Compound, Symmetry, Case, Theory, Remark, Computed band gap [eV], measured
BaCuTeF, "P4/nmm, No. 129", -, RPBE+D3, -, 0.98, "band gap 2.3 eV (298 K, bulk sample)"
wurtzite BAs, "P6_3mc, No. 186", -, GW (G₀W₀@PBEsol), -, 1.72, "BAs (cubic (zinc blende), F-43m): band gap 1.82 eV (single crystal, 300 K, UV-visible absorption)"
ordered Ba0.5Sr0.5O, "P4/mmm, No. 123", under 3 GPa pressure, AM05, -, 2.01, -
Zr2GeSiO8, "P3, No. 143", uniaxial strain ε = +0.75% along [11-20], PBEsol, -, 4.72, -
V6BC3, "Amm2, No. 38", -, r²SCAN+SOC, -, 0.00, -
FeNiB2, "Amm2, No. 38", -, PBE, -, 0.00, -
SbP, -, "sheet, biaxially strained in plane by +4.5%", LDA, -, 0.22, -
MoSeS, "P-3m1, No. 164", "(0001) in-plane biaxial strain of +3.6%, no out-of-plane cell relaxation", HSE06, "doubtful: the step to a band edge, which was taken from another method's bands, may not hold here", 0.84, "MoSeS (Janus 1H monolayer, P3m1): optical gap 1.75 eV (monolayer, 77 K, photoluminescence)"
L10 FeNi, -, under 1.5 GPa pressure, WC, -, 0.00, -
YAlN2, "P4/mmm, No. 123", -, PBEsol, -, 0.48, -
HfTi3O8, C222, +2.4% uniaxial strain along [010], GLLB-SC, -, 4.70, -
Ba2SrHf3O9, "Cmmm, No. 65", -, PBEsol, -, 3.59, -
SrPbSn2Se6, "P4/mmm, No. 123", cell parameters taken from BaPbSn2Se6, PBEsol, -, 0.00, -
SnSi5C6, "P3m1, No. 156", -, HSE06@PBE, -, 1.55, -
CuAu-ordered In0.5Ga0.5P, -, -, PBEsol, -, 0.91, "In0.5Ga0.5P (alloy, F-43m): band gap 1.9 eV (298 K, direct, random alloy (disordered Ga/In))"
AgInBr2, P-3m1, -, PBE, -, 1.35, -
Hf2S3Se, P3m1, +1.12% shear strain between [0001] and [11-20], HSE06, -, 1.26, -
Mo2SSe2Te, "P3m1, No. 156", "(0001) in-plane biaxial strain of +1.5%, no out-of-plane cell relaxation", HSE06@PBE, -, 0.81, -
LaAlO3, I4/mcm, -, MS2, -, 3.73, "LaAlO3 (perovskite, R-3c): band gap 5.6 eV"
MoSn4S10, "P-3m1, No. 164", -, HSE06, -, 0.00, -
SrTiO3, "P6_3/mmc, No. 194", "biaxial ε_∥ = +3.6%, (0001) plane", HSE06, -, 2.98, "unstrained SrTiO3 (perovskite): band gap 3.2 eV (indirect, approximate)"
LaPd2P2, "I4/mmm, No. 139", -, WC, -, 0.00, -
InGa2AlO6, "R3, No. 146", uniaxial strain ε = -1.5% along [1-100], r²SCAN, -, 3.04, -
SrMgSeTe, R3m, on the lattice of BaMgSeTe, PBE0@PBE, -, 2.88, -